DFT results

PBE0@PBE run on hexagonal NaSnP(11-20) surface in P6₃mc, #186, 7.9 Å film finished: CBM depth below vacuum = 2.13 eV
DFT (PBEsol) run on orthorhombic HfNbV₂O₈ in Pmmm, #47 finished: cell volume per atom = 10.9 Å^3/atom
DFT (PBEsol) run on orthorhombic Sr₂Ca₂Bi₂O(100) surface in Imm2, #44, 12.0 Å film finished: avg. NN distance rNN = 2.712 angstrom, slab thickness d between the centres of the outermost atoms = 9.963 angstrom, separation of the closest pair of atoms = 2.247 angstrom
DFT (PBEsol) run on monoclinic Zr₂TiPdSi₄ in Pm, #6 finished: near-Fermi-level density of states (DOS, window half-width ≈ 0.4 eV) = 0.580 states/eV per atom
DFT (PBEsol) run on monoclinic SnPb₂Si₃Ge₆ in Cm, #8 finished: near-Fermi-level density of states (DOS, window half-width ≈ 0.4 eV) = 0.107 states/eV per atom, excess enthalpy over a mechanical mixture of Cm SnSiGe₂ and Cm PbSiGe₂ = 4.842 meV/atom
PET-MAD-S 1.6 (machine-learned potential) run on hafnium ditelluride, neutral Te vacancy in a sheet, 36-atom cell, Te-rich finished: formation enthalpy = 2.21 eV
DFT (PBEsol) run on cubic CoCu₃ in Pm-3m, #221 finished: magnetic moment per atom = 0.33 Bohr magnetons per atom
DFT (PBEsol) run on tetragonal RuCuAl₄ in I422, #97 (remark: doubtful: the cell is unstable against strain in DFT) finished: elastic modulus C11 = 138.3 GPa, elastic modulus C12 = 155.4 GPa, elastic modulus C13 = 63.37 GPa, elastic modulus C33 = 177.3 GPa, elastic modulus C44 = 41.38 GPa
DFT-LDA run on orthorhombic InGaSb₂(100) surface in Pmn2₁, #31, 4.4 Å film finished: ionization energy = 5.22 eV
DFT (PBE) run on monoclinic GaAlO₃(001) surface, 11.0 Å film finished: computed band gap = 1.65 eV; vs experiment: GaAlO3 (alloy, R-3c): band gap 6.45 eV (film, XPS energy-loss onset)
DFT (PBEsol) run on NiCuAl in P3m1 finished: near-Fermi-level density of states (DOS, window half-width ≈ 0.2 eV) = 0.540 states/eV per atom, average Fermi velocity = 4.847 10⁵ m/s
DFT (PBEsol) run on rhombohedral BiSb₃(11-20) surface in R3m, #160, 8.7 Å film finished: avg. NN distance rNN = 2.920 angstrom, slab thickness d between the centres of the outermost atoms = 6.984 angstrom, separation of the closest pair of atoms = 2.881 angstrom